Computed values

monoclinic Pb2SiSe4 (P21/c) | r2SCAN | volume: 29.9 Å³/atom [experiment: volume = 27.97 Å³/atom (diffraction)]
CsSbTe2 (R-3m) | r²SCAN+rVV10 | magnetic moment: 0.00 μB/atom
PdTl2 (I4/mcm), (211) surface | r2SCAN | work function: 3.79 eV
tetragonal Sc3Ir5Si2 (P4/mbm) | r²SCAN+rVV10 | volume: 15.6 Å³/atom
tetragonal Li8Hg (I4/mmm), (001) surface plane | r2SCAN | surface energy: 0.53 J/m2
rhombohedral Sc4N3 (R-3m), (0001) surface plane | the study of adsorption in HSE06+D4 (starting from r²SCAN's structures) | adsorption energy of H by HSE06+D4: -1.80 eV | adsorption energy of CO by HSE06+D4: -3.32 eV | adsorption energy of H less that of CO by HSE06+D4: 1.53 eV
trigonal Sn2Sb2Te5 (P-3m1), (0001) surface plane | the study of adsorption in HSE06 (starting from r²SCAN+rVV10's structures) | adsorption energy of O by HSE06: 1.96 eV | adsorption energy of S by HSE06: 0.90 eV | adsorption energy of O less that of S by HSE06: 1.07 eV
triclinic AgCu7Ga8O16 (P1) | r2SCAN | formation energy: -1.33 eV/atom